- ferrous pseudobrookite (iron dititanate): HSE computed band gap 1.81 eV
- Ag3SbS4 (space group Pmn21, no. 31): TASK computed excess of the least direct gap over the band gap in TASK 0.00 eV
- RhSr2O3 (space group Immm, no. 71), gap: HSE06: an index that was given by hand (remark: with an index that was given by hand) mask's difference in best focus between two pitches 21.0 nm, thickness for an optical density of 3 at 193 nm 219 nm, contrast of the mask's dense lines 100 %, film's refractive index n at 193 nm 2.55, film's extinction coefficient k at 193 nm 0.47
- In9Co2Sr (space group P6/mmm, no. 191): GGA-PBEsol density 7.57 g/cm³, energy above competing phases 18 meV/atom, states at Fermi level 0.32 per eV per atom
- NiNd2BaO5(010) (space group Immm, no. 71): r2SCAN+U surface energy 0.88 J/m2
- PdAs (space group P-3m1, no. 164): r²SCAN volume 19.2 Å³/atom
- Zr4YO9 (space group P1, no. 1): r²SCAN shear modulus 77 GPa, Young's modulus 204 GPa
- Ir2Hg2O7 (space group Fd-3m, no. 227): r²SCAN (remark: the magnetic order is undecided) largest atomic moment 0.23 μB, magnetisation 0.10 T, size of the spin polarisation at Fermi level 4 %, lead of parallel spins over the best other order 1 meV per magnetic atom
- TiHfBa2O6 (space group Fm-3m, no. 225): r²SCAN volume 13.6 Å³/atom
- ilmenite-type magnesium metastannate (space group R-3, no. 148): r2SCANh volume 11.2 Å³/atom
- LaCuIn (space group P-62m): r2SCAN+rVV10 density 7.59 g/cm³, energy above competing phases 3 meV/atom, cohesive energy 4.13 eV/atom, states at Fermi level 0.55 per eV per atom
- Ni6WV (space group Pmm2, no. 25): r²SCAN spin polarisation of the current, negative for the minority spin 0.00 %, lowest plasma frequency of any direction 2.39 eV, highest plasma frequency of any direction 4.07 eV, resistivity times mean free path 13.6 10⁻¹⁶ Ω m², resistivity times mean free path, along the best axis 8.8 10⁻¹⁶ Ω m², resistivity times mean free path, along the worst axis 22.4 10⁻¹⁶ Ω m²
- Cu3O5B (space group P21/c, no. 14): r2SCAN+U volume 10.0 Å³/atom
- IrNa4O4 (space group I4/m, no. 87): r²SCAN bulk modulus 53 GPa
- Ir2Sr4O9 (space group P-3m1, no. 164): r²SCAN formation energy -2.08 eV/atom
- FeMnB2 (space group P21/m, no. 11): r²SCAN magnetic moment 1.04 μB/atom [lab value: FeMnB2 (alloy, Pnma): saturation moment per atom = 0.6816 μB (magnetometry)]
- Bi2OSe2 (space group P4/nmm, no. 129), temperature: 600, carriers: holes, doping: 19: r²SCAN computed band gap with spin-orbit coupling 0.31 eV
- IrNi2 (space group Cmcm, no. 63): r²SCAN spin polarisation of the current, negative for the minority spin -4 %, lowest plasma frequency of any direction 3.82 eV, highest plasma frequency of any direction 5.76 eV, resistivity times mean free path 6.8 10⁻¹⁶ Ω m², resistivity times mean free path, along the best axis 5.5 10⁻¹⁶ Ω m², resistivity times mean free path, along the worst axis 10.3 10⁻¹⁶ Ω m²
- antiperovskite RhMn3N (space group Pm-3m, no. 221): r²SCAN formation energy -0.51 eV/atom
- TlCrS2O8 (space group C2/m, no. 12): r2SCAN+U bulk modulus 42 GPa
- Sn3Sr9O2 (space group P-3m1, no. 164): r²SCAN volume 30.6 Å³/atom
- MgTeO4 (space group P21/c, no. 14): r²SCAN shear modulus 97 GPa, Young's modulus 238 GPa
- AuZnRbS2 (space group Cmme, no. 67): Boltzmann equation in r2SCAN share of the lattice thermal conductivity that is tunnelling between modes at 300 K by the Boltzmann equation in r2SCAN 11.37 %, ratio of the lattice thermal conductivity in r2SCAN at 300 K in the best direction to that in the worst 2.82, lattice thermal conductivity in r2SCAN at 300 K in the worst direction 0.43 W/(m K), mean width of the phonons, as a share of their frequency, in r2SCAN at 300 K 3.6 %, mean lattice thermal conductivity at 300 K by the Boltzmann equation in r2SCAN 0.92 W/(m K)
- InNi2Sc(111) (space group Fm-3m, no. 225), spin-restricted: r²SCAN surface energy 1.68 J/m2
- PtBa(20-21) (space group P63/mmc, no. 194): r2SCAN+rVV10 work function 2.35 eV
- Al2Ge4O11 (space group P-1, no. 2): r²SCAN electronic permittivity by r2SCAN 2.78
- Cs2NaBiCl6 (cesium sodium bismuth chloride) (space group Fm-3m, no. 225): r²SCAN formation energy -1.88 eV/atom
- Sc4GeS3 (space group I4/mmm, no. 139): anisotropic Eliashberg theory in r2SCAN superconducting temperature by anisotropic Eliashberg theory in r2SCAN, with any correction for spin-orbit coupling 0.2 K
- AlCdCuS3 (space group C222, no. 21): r2SCAN+rVV10 magnetic moment 0.00 μB/atom
- Ta3GeC2 (space group P63/mmc): r²SCAN volume 13.1 Å³/atom
- Sr(N3)2 (strontium azide) (space group Fddd, no. 70), temperature: 100: Boltzmann equation in r2SCAN mean lattice thermal conductivity at 100 K by the Boltzmann equation in r2SCAN 6.94 W/(m K), lattice thermal conductivity in its worst direction at 100 K by the Boltzmann equation in r2SCAN 5.72 W/(m K), ratio of the best direction's lattice thermal conductivity to the worst's at 100 K by the Boltzmann equation in r2SCAN 1.45, mean width of the phonons, as a share of their frequency, at 100 K by the Boltzmann equation in r2SCAN 1.21 %, share of the lattice thermal conductivity that is tunnelling between modes at 100 K by the Boltzmann equation in r2SCAN 2.48 %
- TiVP2O8 (space group R3, no. 146): r2SCAN+U shear modulus 63 GPa, Young's modulus 165 GPa